Calculated properties

compound & symmetry & case & method & remark & result & expt. \\
\hline
K4ZnP2 & C2221 & +4.5% biaxial strain in the (001) plane, other dimensions held & PET-OMAD-S+D3(BJ) (machine-learned potential) & - & E$_{strained}$ − E$_{unstrained}$ 17.57 meV per atom; mean in-plane stress (negative in compression) 1.962 GPa & - \\
half-Heusler ZrCoAs & - & - & TASK & - & hole effective mass (harmonic mean over directions) 1.186 m_e & - \\
zinc-blende AlN & - & - & DFT-PBE & - & lattice parameter a 4.401 Å; density ρ 3.194 g/cm^3; mean NN distance 1.906 Å; distance from nitrogen to the closest atom in its first coordination shell 1.906 Å; longest N–neighbour distance in the first coordination sphere 1.906 Å & a = 4.38 Å (zincblende, metastable polytype); AlN (point group 6mm, P63mc): density = 3.26 g/cm³ \\
AgHgAsS$_{3}$ & Cc, no. 9 & (001) plane strained biaxially by -1.5% & DFT-PBEsol & - & E$_{strained}$ − E$_{unstrained}$ 2.554 meV per atom; mean in-plane stress (negative in compression) -1.206 GPa & - \\
SnTiSSe3 & P3m1 & - & PBE+D3(BJ) & - & density ρ 5.309 g/cm^3; mean NN distance 2.592 Å; lattice parameter a 3.655 Å; cell length c 11.78 Å; mean distance between the titanium site and the 6 closest atoms 2.530 Å & - \\
SnSi$_{5}$C$_{6}$ & P3m1, no. 156 & (0001)-plane biaxial strain: -4.5%, cell clamped out of plane & GFN1-xTB (tight binding) & - & hole effective mass (harmonic mean over directions) 1.295 m_e & - \\
AgSbO$_{2}$ & C2/m, no. 12 & - & SevenNet-0 (machine-learned potential) & without LO-TO splitting & highest Γ-point phonon frequency 589 cm⁻¹ & - \\
CoIrSi$_{4}$ & R$\bar{3}$m, no. 166 & - & DFT-PBE & - & ΔH$_{f}$ -0.47 eV atom⁻¹ & - \\
MoN & P6$_{3}$/mmc, no. 194 & - & r2SCAN+rVV10 & - & DOS near E$_{F}$ (about ±0.2 eV) 0.352 states/eV per atom & - \\
RbAsF6 & R-3 & - & DFT-PBEsol & - & ΔH$_{f}$ -2.47 eV atom⁻¹ & - \\
PtNiGe$_{2}$ & Pmc2$_{1}$, no. 26 & +1% [100] uniaxial strain & PET-OMat-S (machine-learned potential) & - & average volume per atom 15.3 Å3/atom & - \\
Mg$_{3}$ZnO$_{4}$ & C2/m, no. 12 & (001) plane strained biaxially by +1.5% & DFT-PBEsol & - & theoretical energy band gap 2.82 eV & - \\
Li$_{2}$MgSb & P4/mmm, no. 123 & - & DFT-PBE & - & DOS near E$_{F}$ (about ±0.2 eV) 0.214 states/eV per atom; average band velocity magnitude at E$_{F}$ 8.207 10⁵ m/s; Voigt–Reuss–Hill shear modulus 29.67 GPa; Young's modulus (Voigt–Reuss–Hill average) 69.72 GPa; elastic stiffness constant C$_{11}$ 92.58 GPa; elastic stiffness constant C$_{12}$ 14.60 GPa & - \\
BaNb$_{2}$V$_{2}$O$_{11}$ & R$\bar{3}$m, no. 166 & - & DFT-PBEsol & - & theoretical lowest direct bandgap 2.103 eV & - \\
In$_{2}$GaAlSb$_{4}$ & R3m, no. 160 & - & DFT-r2SCAN & - & average volume per atom 32.2 Å3/atom & - \\
Zr$_{2}$Ti$_{2}$Si$_{3}$Ge & Pm, no. 6 & (100) plane strained biaxially by -1.2% & DFT-PBE & - & longest Si–neighbour distance in the first coordination sphere 2.958 Å; ε$_{⊥}$ (normal to the (100) plane) 0.968 % & - \\
Cs$_{2}$AuO$_{4}$ & I4/mmm, no. 139 & - & SevenNet-l3i5 (machine-learned potential) & - & average volume per atom 19.6 Å3/atom & - \\
rock-salt YSe & Fm$\bar{3}$m, no. 225 & - & DFT-r2SCAN & - & density ρ 5.838 g/cm^3; mean NN distance 2.879 Å; lattice parameter a 5.759 Å; mean distance between the selenium site and the 6 closest atoms 2.879 Å & a = 5.711 Å (NaCl type, 298 K) \\
Na$_{2}$SiO$_{3}$ & Cmc2$_{1}$, no. 36 & - & MACE-MPA-0 (machine-learned potential) & - & average volume per atom 13.4 Å3/atom & volume = 12.58 Å³/atom (diffraction) \\
Hf$_{2}$Ta$_{3}$C$_{5}$ & C2/m, no. 12 & - & AM05 & - & DOS near E$_{F}$ (about ±0.2 eV) 0.267 states/eV per atom & - \\
monoclinic Li$_{2}$ZrO$_{3}$ & - & (001) plane strained biaxially by -0.5% & RPBE & doubtful & hole effective mass (harmonic mean over directions) 1.496 m_e & - \\
Cr$_{2}$F$_{5}$ & C2/c, no. 15 & - & DFT-PBE & - & average volume per atom 13.4 Å3/atom & volume = 12.85 Å³/atom (diffraction) \\
TaMoS4 & P-6m2 & -1.2% biaxial strain in the (0001) plane & DFT (LDA) & - & DOS near E$_{F}$ (about ±0.2 eV) 0.392 states/eV per atom & - \\
Sc$_{2}$Te$_{3}$ & - & atomically thin sheet & MACE-MPA-0 (machine-learned potential) & - & average in-plane Young's modulus of the sheet 63.22 N/m & - \\